Computed values

| Formula | Space group | System | Theory | Remark | Result | experiment |
|---|---|---|---|---|---|---|
| t-ZrO<sub>2</sub>(100) surface | - | 3.6 Å thick | HSE06@PBE | - | calculated smallest direct gap 5.518 eV | ZrO2 (tetragonal, P42/nmc): smallest direct gap 5.87 eV (film, nanostructure, 5 nm layers in Al2O3 nanolaminate, Al2O3 absorption subtracted, optical transmission and reflection) |
| Mn<sub>2</sub>AlB<sub>2</sub> MAB phase | - | - | PBE | - | density of states within about 0.4 eV of the Fermi level 0.561 states/eV per atom; spin polarisation near the Fermi level 20.19 %; largest spin moment on one atom 0.403 μB | ordered moment 0.71 μB (for Mn, 1.6 K, neutron powder diffraction) |
| hafnium zirconium tin telluride (Hf<sub>3</sub>ZrSn<sub>4</sub>Te<sub>16</sub>) | - | ultrathin sheet | LDA | - | work function 5.35 eV | - |
| CsCl-type CsBr | Pm-3m | (110) surface, 12.0 Å film | PBEsol | - | ionization energy 5.23 eV | CsBr (Pm-3m): ionisation energy 7.29 eV (photoelectric threshold) |
| WSTe | P-3m1, No. 164 | ultrathin sheet, 2 ML | LDA | - | calculated band gap 0.97 eV | - |
| hcp Pt | P63/mmc | (10-10) surface, 12.0 Å film | PBE | - | mean distance to the nearest neighbour 2.742 Å; distance between the film's outermost nuclei 9.539 Å; shortest distance between two atoms 2.734 Å | - |
| lithium tantalum niobium oxide (Li<sub>2</sub>TaNbO<sub>6</sub>) | R3, No. 146 | As<sub>O</sub> (site 1 of 2), 1 out of 24 | PBE | - | net spin moment of the cell 1 μB; largest spin moment on one atom 0.284 μB | - |
| 2H-WSSe | - | - | LDA | - | electron effective mass 0.45 electron masses | - |
| scandium silver germanide (ScAgGe) | P31m, No. 157 | neutral Ag<sub>Ge</sub> (next to 3 Ag and 6 Sc), supercell size: 27 atoms, reference: pure elements | PET-OMAD-S (machine-learned potential) | - | formation energy 1.98 eV | - |
| tausonite (SrTiO<sub>3</sub>) | - | Y<sub>Sr</sub>, 1 out of 8 | PBEsol | - | lattice constant a 3.888 Å; mean distance from the doped site to its 12 nearest neighbours 2.670 Å; change in volume per atom -0.592 % | - |
| Mo<sub>2</sub>GaC MAX phase | P6<sub>3</sub>/mmc, No. 194 | neutral Mo<sub>Ga</sub>, supercell size: 32 atoms, reference: pure elements | PBE | doubtful: it includes the strain energy of another functional's geometry | formation energy 1.66 eV | - |
| intermetallic Sc<sub>2</sub>ZnAl | Fm-3m, No. 225 | neutral v<sub>Zn</sub>, 32-atom supercell | PBEsol | - | density of states within about 0.4 eV of the Fermi level 0.697 states/eV per atom | - |
| intermetallic Co<sub>3</sub>Ag | Pm-3m, No. 221 | - | PBEsol | - | density 9.802 g/cm³; mean distance to the nearest neighbour 2.574 Å; lattice constant a 3.640 Å; mean distance from Ag to its 12 nearest neighbours 2.574 Å; mean distance from Co to its 12 nearest neighbours 2.574 Å | - |
| α-cristobalite GeO<sub>2</sub> | P4<sub>1</sub>2<sub>1</sub>2, No. 92 | - | PBE | - | lattice constant a 5.094 Å; lattice constant c 7.299 Å; density 3.670 g/cm³; mean distance to the nearest neighbour 1.766 Å; shortest distance between two atoms 1.766 Å | a = 4.99, c = 7.06 Å (α-cristobalite type); GeO2 (phase not stated): density 4.228 g/cm³ (given as specific gravity) |
| Ga3Al2P3As2 | Cm | Zn substituting for Ga (next to 4 As), 1 in 9 | PET-MAD-S 1.6 (machine-learned potential) | - | substitution energy 0.62 eV | - |
| VN | F-43m | - | MACE-MPA-0 (machine-learned potential) | - | formation energy -0.92 eV per atom | VN (cubic, Fm-3m): formation enthalpy -217.1 kJ/mol (298 K) |
| rutile TiO<sub>2</sub> | - | - | LDA | - | lattice constant a 4.548 Å; lattice constant c 2.917 Å | a = 4.59, c = 2.96 Å (powder, X-ray diffraction) |
| zirconium tin sulfide (ZrSn<sub>2</sub>S<sub>6</sub>) | - | P<sub>S</sub> (next to 1 Sn and 2 Zr) in a sheet, P doping level: 16.7% | SCAN | - | calculated widest gap near the Fermi level 0.342 eV; calculated gap between filled and empty levels 0.000 eV | - |
| GaAlSbBi(11-20) surface | R3m, No. 160 | 4.5 Å thick | PBE | - | mean distance to the nearest neighbour 2.681 Å; distance between the film's outermost nuclei 3.022 Å; shortest distance between two atoms 2.648 Å | - |
| titanium tantalum silicide (TiTaSi<sub>4</sub>) | F222, No. 22 | (110) slab, 8.3 Å thick | r2SCAN | - | surface energy 2.57 J/m² | - |
| strontium gold silicide (SrAuSi<sub>3</sub>) | I4mm, No. 107 | (100) slab, 4.5 Å thick | r2SCAN | doubtful: it includes the strain energy of another functional's geometry | surface energy 0.81 J/m² | - |
| Hg<sub>3</sub>SeTe<sub>2</sub>(11-20) surface | P3m1, No. 156 | 6.8 Å thick | PBEsol | - | mean distance to the nearest neighbour 2.699 Å; distance between the film's outermost nuclei 5.040 Å; shortest distance between two atoms 2.604 Å | - |
| Sc2O3 | R-3c | (10-11) surface, 8.9 Å film | PBE | - | electron affinity 2.17 eV | - |
| ordered CsI<sub>0.5</sub>Br<sub>0.5</sub> | P4/mmm, No. 123 | - | PET-OMat-S (machine-learned potential) | - | elastic Debye temperature 95.71 K | - |